Calculations on C2STi3 (P6_3/mmc) with r²SCAN+rVV10 yield a shear modulus of 159 GPa and a Young's modulus of 382 GPa.
With isotropic Eliashberg theory in r²SCAN, we obtain for NTi3Zn (Cmcm) a superconducting temperature by isotropic Eliashberg theory of 0.3 K.
Calculations on BeZnSn2Sb4 (I-4) with r2SCAN yield a theoretical band gap of 0.4 eV.
Calculations on GeZr (Pnma) with r²SCAN+rVV10 yield a ratio of the second-greatest to the greatest of the three principal plasma energies of 0.95, a share of sunlight that a flat surface absorbs of 46 %, a transmittance of daylight through a film 10 nm thick of 27 %, a plasmonic quality −ε1/ε2 at 633 nm of 0.00, a reflectance at 633 nm of 51 % and a contrast of the reflectance between polarisations at 633 nm of 5 points.
Calculations on Ga9La3Mg2 (Immm) with PBEsol yield a net magnetic moment of 0.0 μB per atom.
Calculations on Ca4TiSn3Si4O20 (P-1) with HSE06 yield a density of 4.27 g/cm³ and an energy above competing phases of 3 meV/atom.
With PBEsol, we obtain for MgZr8 (I4/mmm) a shear modulus of 30 GPa and a Young's modulus of 82 GPa.
Calculations on ferroelectric LiO3Ta (R3c) (gap: HSE06, wavelength: 589, thickness: 500) with r²SCAN with independent particles and HSE06's gap, at long wavelengths yield a long-wave refractive index by independent particles of 2.08 and a long-wave birefringence by independent particles of 0.022. Measurements on it find a refractive index of 2.18 and a size of the birefringence of 0.002 (at 632.8 nm).
Calculations on As2In2Sr (P2/m) with r²SCAN's bands fitted to HSE06's (with spin-orbit coupling) yield a band gap of the bands used, in HSE06 with spin-orbit coupling of 0.81 eV.
With r²SCAN, from the Fermi surface, we obtain for Ge2Zr (Cmcm) a mean plasma frequency of 3.53 eV.
With r²SCAN+U, we obtain for Cs2NaCrF6 (R-3m) a volume of 17 Å³ per atom. As measured, it has a volume of 17.06 Å³/atom (diffraction).
With r²SCAN, for the best-conducting or the mean polarisation, we obtain for MoNb3S6Se2 (Imm2) (remark: above a zero of ε1 at 0.93 eV that is too damped to count) an energy of the lowest plasmon for the best-conducting or the mean polarisation of 21.61 eV.